Rb2Te2 [Pbam] / r2SCAN+rVV10 (remark: without LO-TO splitting) / ω_max(Γ): 165 cm⁻¹
InCrTeO6 [P-31c] / r2SCAN+U (remark: without LO-TO splitting) / ω_max(Γ): 741 cm⁻¹
Sr2GaAlSe5 [Cmc2_1] / r2SCAN+rVV10 (remark: without LO-TO splitting) / ω_max(Γ): 339 cm⁻¹
ZnMnTi(PO4)3 [Cc] / r2SCAN+U (remark: without LO-TO splitting) / ω_max(Γ): 1217 cm⁻¹
Cs2Hg3Ge2S8 [P-1] / r2SCAN+rVV10 (remark: without LO-TO splitting) / ω_max(Γ): 392 cm⁻¹
YAgTeSe [P2_1] / r2SCAN+rVV10 (remark: without LO-TO splitting) / ω_max(Γ): 185 cm⁻¹
Ba3W2O9 [R-3m] / r²SCAN (remark: has imaginary modes; without LO-TO splitting) / ω_max(Γ): 868 cm⁻¹
β-CaB4O7 / r²SCAN (remark: without LO-TO splitting) / ω_max(Γ): 1344 cm⁻¹
MnSn(BO3)2 [R-3] / r2SCAN+U (remark: without LO-TO splitting) / ω_max(Γ): 1239 cm⁻¹
LuZnPO [R-3m] / r²SCAN (remark: without LO-TO splitting) / ω_max(Γ): 490 cm⁻¹
Ba2ZnO2F2 [I4/mmm] / r²SCAN (remark: has imaginary modes; without LO-TO splitting) / ω_max(Γ): 501 cm⁻¹
Sr3CrSn2O9 [C2/m] / r2SCAN+U (remark: has imaginary modes; without LO-TO splitting) / ω_max(Γ): 835 cm⁻¹
wurtz-kesterite Ag2ZnSiS4 / r²SCAN (remark: without LO-TO splitting) / ω_max(Γ): 516 cm⁻¹
VTc2O8 [C2/m] / r2SCAN+rVV10 (remark: has imaginary modes; without LO-TO splitting) / ω_max(Γ): 942 cm⁻¹
ordered CdTe0.8S0.2 [R3m] / r2SCAN+rVV10 (remark: without LO-TO splitting) / ω_max(Γ): 272 cm⁻¹
PdPt3S8 [R-3m] / r2SCAN+rVV10 (remark: without LO-TO splitting) / ω_max(Γ): 354 cm⁻¹
Ca3MoO6 [R-3] / r²SCAN (remark: without LO-TO splitting) / ω_max(Γ): 778 cm⁻¹
MnPS4 [C2/m] / r2SCAN+rVV10 (remark: without LO-TO splitting) / ω_max(Γ): 464 cm⁻¹
KNaNdNbO5 [P4/nmm] / r²SCAN (remark: without LO-TO splitting) / ω_max(Γ): 809 cm⁻¹
Se2S [C2] / r2SCAN+rVV10 (remark: without LO-TO splitting) / ω_max(Γ): 331 cm⁻¹
half-Heusler YPdBi [F-43m] / r²SCAN (remark: without LO-TO splitting) / ω_max(Γ): 158 cm⁻¹
As4S4 [C2/c] / r2SCAN+rVV10 (remark: without LO-TO splitting) / ω_max(Γ): 381 cm⁻¹; vs measured: highest zone-centre phonon = 383 cm⁻¹ (Raman)
ZrNb3O6 [R-3] / r²SCAN (remark: without LO-TO splitting) / ω_max(Γ): 775 cm⁻¹
Ni2CrTi3(PO4)6 [R3] / r2SCAN+U (remark: without LO-TO splitting) / ω_max(Γ): 1225 cm⁻¹